Calculated properties

## yttrium fluoride in Pm-3m
BLYP results
Poisson's ratio (Voigt–Reuss–Hill average): 0.324

## cubic perovskite lead titanate
PBEsol results
Poisson's ratio (Voigt–Reuss–Hill average): 0.278
polycrystalline P-wave velocity: 6.213 km/s
v_t (polycrystal): 3.444 km/s
θ_D from elastic constants: 498.1 K
lab value: PbTiO3 (tetragonal perovskite, P4mm): Poisson's ratio 0.2; PbTiO3 (P4mm): Debye temperature 337 K (polycrystal, calorimetric, specific heat)

## beryllium oxide in F-43m
PBEsol results
Poisson's ratio (Voigt–Reuss–Hill average): 0.214
polycrystalline P-wave velocity: 11.82 km/s
v_t (polycrystal): 7.130 km/s
θ_D from elastic constants: 1234 K
lab value: BeO (P63mc): Poisson's ratio 0.26 (ceramic, 99.5% BeO), longitudinal speed of sound 11.5 km/s (ceramic, Thermalox grade, sample density 2.84 g/cm3), transverse speed of sound 7.41 km/s (298 K); BeO (wurtzite, P63mc): Debye temperature 1261.8 K (298 K, from elastic constants, Hill average of single-crystal constants, ultrasonic pulse)

## NbO in Pm-3m
AM05 results
Poisson's ratio (Voigt–Reuss–Hill average): 0.248
polycrystalline P-wave velocity: 8.059 km/s
v_t (polycrystal): 4.667 km/s
θ_D from elastic constants: 668.3 K
lab value: Debye temperature 657 K (ordered defect NaCl, calorimetric, extrapolated to 0 K)